CsClF (110) (I4/mmm), t_film = 9.0 Å
functional: HISS
calculated smallest direct gap: 5.851 eV

BiSeI (P2_1/m)
functional: PBEsol+D3(BJ)
calculated smallest direct gap: 1.468 eV
observed: BiSeI (Pnma): smallest direct gap 1.39 eV (film, room-temperature photoluminescence peak)

PbAl2ZrO6 (P-3m1), (11-20) surface, 3.4 Å film
functional: HSE06
calculated smallest direct gap: 3.749 eV

BaNb2O6 (Pbam)
functional: HSE06
calculated smallest direct gap: 4.719 eV
observed: BaNb2O6 (C2221): band gap 3.84 eV (powder, diffuse reflectance)

cotunnite PbCl2 (001) (Pnma), t_film = 14.9 Å
functional: PBEsol
calculated smallest direct gap: 2.787 eV
observed: bulk PbCl2 (orthorhombic, Pnma): band gap 4.88 eV (298 K)

Hf3S2SeTe3 (P31m), two-dimensional (2D) nanosheet, 1-layer
functional: r2SCAN+D3(BJ)
calculated smallest direct gap: 0.913 eV

gamma-TeO2 (100), t_film = 4.3 Å
functional: r2SCAN+D4
calculated smallest direct gap: 4.062 eV
observed: bulk TeO2 (alpha-TeO2 (paratellurite), P41212): smallest direct gap 3.79 eV (powder, diffuse reflectance spectroscopy)

YScGa (Pnma), (100) surface, 7.6 Å film
functional: HSE06
remark: doubtful: the gap is so narrow that the bands may be crossed or inverted
calculated smallest direct gap: 0.093 eV

Ga4AlSb5 (100) (I-4m2), t_film = 6.5 Å
functional: HSE06
calculated smallest direct gap: 0.809 eV
observed: Al0.2Ga0.8Sb (alloy, F-43m): band gap 0.94 eV (300 K, cast ingot, p-type 8.6e17 to 2.8e18 cm-3, optical)

LiBaBi (P4/nmm), (100) surface, 12.4 Å film
functional: HISS
calculated smallest direct gap: 1.361 eV

Li4CuNBr2 (100) (Immm), t_film = 3.6 Å
functional: HISS+SOC
calculated smallest direct gap: 3.438 eV

MgCdS2 (R3m)
functional: HSE06
calculated smallest direct gap: 2.778 eV

GaAlSe3 (Cmc21)
functional: evGW0@r2SCAN
calculated smallest direct gap: 3.222 eV

K2SCl4Br2 (101) (I4/m), t_film = 11.3 Å
functional: HSE06
calculated smallest direct gap: 2.804 eV

NaBGeO4 (100) (I-4), t_film = 7.2 Å
functional: HSEsol+SOC
calculated smallest direct gap: 4.539 eV

SnPS3 (R-3)
functional: r2SCAN+rVV10
calculated smallest direct gap: 1.943 eV

K2SnBr4 (C2/m)
functional: evGW0@r2SCAN
calculated smallest direct gap: 4.362 eV

Hf2PtSe4Te2 (Cm), two-dimensional (2D) nanosheet, 1-layer
functional: HSE06+D3
calculated smallest direct gap: 0.897 eV

CdHg2Zn2Se5 (010) (Imm2), t_film = 8.3 Å
functional: HISS
calculated smallest direct gap: 1.973 eV

CaMgSb2 (Pmmn)
functional: HSE06
remark: doubtful: the gap is so narrow that the bands may be crossed or inverted
calculated smallest direct gap: 0.756 eV

Cu2CdGeS3Te (Cm)
functional: HISS+SOC
calculated smallest direct gap: 1.671 eV

Ge5S2Se2Te (R3m), (11-20) surface, 3.9 Å film
functional: HSE06
calculated smallest direct gap: 1.578 eV

Na5Cl4Br (C2/m), (110) surface, 15.1 Å film
functional: HSE06
calculated smallest direct gap: 5.567 eV

Pb3Sn2S2Te3 (Cm), (010) surface, 6.5 Å film
functional: PBEsol
calculated smallest direct gap: 0.545 eV